First-principles data

Pb3MgSe2Te2 (R3m), on the lattice of Pb3CdSe2Te2 by HSE06 => computed VBM–CBM gap 0.97 eV
SrPdAl3 (I4mm, No. 107) by LDA => lowest ω_opt(Γ) (< 0 if imaginary) 103.3 cm-1
PtTeI2 (P2_1/m, No. 11) by rev-vdW-DF2 => hole eff. mass (directional harmonic avg.) 0.499 m_0
Na2O (Pnma) by PBEsol => volume per atom 13.1 Å3/atom; vs measured: Na2O (Fm-3m): volume 14.25 Å³/atom (diffraction)
LiH3O2 (C2/m) by PBEsol+D3 => volume per atom 6.9 Å3/atom; vs measured: volume 7.59 Å³/atom (diffraction)
ZrTi3N2S2 (P3m1) by revTPSS => volume per atom 12.8 Å3/atom
Mo2InC (P-6m2, No. 187) by PBEsol => volume per atom 14.1 Å3/atom
LaCuO3 (R-3c), +2.4% uniaxial strain along [11-20], other dimensions held by MACE-MPA-0 (machine-learned potential) (remark: without LO-TO splitting) => highest Γ-point phonon frequency 484 cm-1
Ti3WAl4 (C2/m) by EAM (force field) => lowest ω_opt(Γ) (< 0 if imaginary) 40.55 cm-1
Ta8CuRuRh2 (I4/mmm, No. 139), on the lattice of Zr8CuRuRh2 by PBEsol (remark: without LO-TO splitting) => highest Γ-point phonon frequency 138 cm-1
Ca2Pd2Ag (C2/m, No. 12) by r2SCAN => a-axis lattice constant 7.317 Å, b 8.418 Å, length of lattice vector c 4.477 Å, ρ_calc 6.105 g/cm³, average nearest-neighbor distance 2.794 Å, average distance between Ag and its 4 nearest neighbours 2.726 Å
In4AlSb3P2 (Cm), +1% biaxial strain in the (001) plane by PBEsol => volume per atom 29.7 Å3/atom
F (Cmce, No. 64), at 1 GPa by r2SCAN+D3(BJ) => computed minimum direct energy gap 3.817 eV
Sr2CdBi2 (Cmc21) by HSE06 => ΔHf -0.85 eV atom⁻¹
CdZnHg2STe3 (Amm2), -2.4% biaxial strain in the (001) plane by rev-vdW-DF2 => computed VBM–CBM gap 0.00 eV
Li2PbGeS4 (I-42m, No. 121) by r2SCAN => volume per atom 20.9 Å3/atom
TaHfS3Se (P3m1, No. 156) by r2SCAN+rVV10 => ΔHf -1.46 eV atom⁻¹
MgZnCd2Te2Se2 (Cm) by HSE06 (remark: doubtful: it includes the strain energy of another functional's geometry) => mixing energy relative to MgZnCd2Te4 and MgZnCd2Se4 in the Cm structure 28.38 meV per atom
Cu2CdGeSe2Te2 (C2, No. 5) by vdW-DF3-opt2 (remark: doubtful: it includes the strain energy of another functional's geometry) => ΔHf -0.19 eV atom⁻¹
GaAl2N3 (P4/nmm, No. 129), -2.4% biaxial strain in the (110) plane by PBEsol => volume per atom 8.4 Å3/atom
Y6Mg2AlIn3 (I4mm, No. 107) by r2SCAN => ρ_calc 5.032 g/cm³, average nearest-neighbor distance 3.218 Å, a-axis lattice constant 5.311 Å, length of lattice vector c 22.31 Å, average of the 8 shortest interatomic distances from the Mg site 3.257 Å
In3GaAs3Sb (Pm, No. 6), +0.75% uniaxial strain along [001] by r2SCAN => energy relative to the unstrained structure 0.399 meV per atom, σ_uniaxial (tensile > 0) 0.597 GPa
antifluorite Na2S by WC => volume per atom 23.1 Å3/atom; vs measured: volume 23.39 Å³/atom (diffraction)
TiMnGa (I4mm, No. 107) by PET-OMat-S (machine-learned potential) => elastic tensor component C44 80.87 GPa, isotropic Poisson ratio (VRH) 0.293, vL (polycrystal) 5.985 km/s, isotropic aggregate VS 3.239 km/s, elastic-constant Debye temperature TD 448.3 K
Ta2Si3C4Ge (R3m, No. 160), at 6 GPa by PET-OMat-S (machine-learned potential) => lowest ω_opt(Γ) (< 0 if imaginary) 38.14 cm-1
YTiSi (P4/nmm, No. 129) by HSE06 => volume per atom 20.4 Å3/atom
RbCd2BO3Br2 (R32, No. 155) by AM05 => volume per atom 27.7 Å3/atom
MoP2 (C2/m, No. 12), -3% biaxial strain in the (001) plane by PBEsol (remark: without LO-TO splitting) => highest Γ-point phonon frequency 525 cm-1
LaAuGa6 (P4/mmm), +2% biaxial strain in the (100) plane, other dimensions held by HSE06 => lowest ω_opt(Γ) (< 0 if imaginary) 45.71 cm-1
MgHgSi2As3P (P1, No. 1) by HSE06 => computed minimum direct energy gap 1.748 eV, hole eff. mass (directional harmonic avg.) 0.264 m_0
Bi2TeO6 (Ccce, No. 68) by HSE06 => computed VBM–CBM gap 2.73 eV
TaCuGeSi (P4/nmm) by HSEsol (remark: without LO-TO splitting) => highest Γ-point phonon frequency 346 cm-1